Within r²SCAN, Mn4CoAl5 in P4/mmm (+1% biaxial strain in the (001) plane) is found to have a cell parameter a of 2.780 angstrom, a unit-cell parameter c of 16.93 angstrom, a D_calc of 5.249 g/cc, a ⟨d_NN⟩ of 2.574 angstrom, a shortest Mn–neighbor distance in the first coordination shell of 2.621 angstrom and a longest Mn–neighbour distance in the first coordination sphere of 2.780 angstrom.

HCoOCl in P63mc (spins parallel) was studied in B3LYP, where its net magnetic moment μ equals 0.75 μ_B/atom.

Within SCAN, FrKLuAgCl6 in F-43m is found to have an atomic volume of 29.2 A^3/atom.

SnS in P21/m was studied in r2SCAN+rVV10, where its electron band mass equals 0.21 m_e. As measured, SnS (orthorhombic, Pnma) has an electron mass of 0.45 m_e (density-of-states).

Sr2SnI6 in R-3m (at 1 GPa) was studied in DFT-LDA, where its atomic volume equals 38.6 A^3/atom.

Within HSE, NaSrHfNbO6 in P42/mmc is found to have a D_calc of 6.093 g/cc, a ⟨d_NN⟩ of 2.150 angstrom, a cell parameter a of 5.686 angstrom and a unit-cell parameter c of 8.059 angstrom.

Within r²SCAN, U3Si in I4/mmm is found to have an atomic volume of 18.9 A^3/atom. As measured, U3Si (Pm-3m) has a volume of 20.52 Å³/atom (diffraction).

hafnon (HfSiO4) (-0.5% biaxial strain in the (001) plane) was studied in r2SCAN-L, where its atomic volume equals 10.7 A^3/atom. Experiment gives unstrained HfSiO4 (I41/amd) a volume of 10.73 Å³/atom (diffraction).

Within DFT-LDA, C2H6Hg in P21/c (at 1 GPa) (remark: doubtful) is found to have an electron band mass of 1.37 m_e.

Within r²SCAN, Sc2PbZrO6 in R3 is found to have an electron band mass of 1.34 m_e.

AgF2 in Immm was studied in rev-vdW-DF2, where its density of electronic states g(E) within roughly 0.2 eV on either side of the Fermi level equals 0.586 states/eV per atom and its ⟨v_F⟩ equals 1.926 10⁵ m/s.

GeSc2S2Te2 in Imm2 (+1.5% uniaxial strain along [010]) was studied in r²SCAN (remark: doubtful: the gap is so narrow that the bands may be crossed or inverted), where its calculated smallest direct gap equals 0.644 eV.

Ti4TaAl5 in P4/mmm was studied in DFT-LDA, where its reflectance (589 nm) equals 51.74 %, its refractive index at 589 nm equals 3.092, its optical extinction coefficient at a wavelength of 589 nm equals 2.981, its refractive index at 193 nm equals 1.785 and its optical extinction coefficient at a wavelength of 193 nm equals 2.870.

Within GGA-PBEsol, ordered MgZnSi0.5Ge0.5O4 in Cm is found to have an electron band mass of 0.33 m_e.

Within SG4, MgHfZnCd in I4/mmm is found to have a calculated electronic band gap of 0.00 eV.

W4N3 in Cmmm was studied in HSE (remark: doubtful: it includes the strain energy of another functional's geometry), where its formation enthalpy equals -0.06 eV atom⁻¹.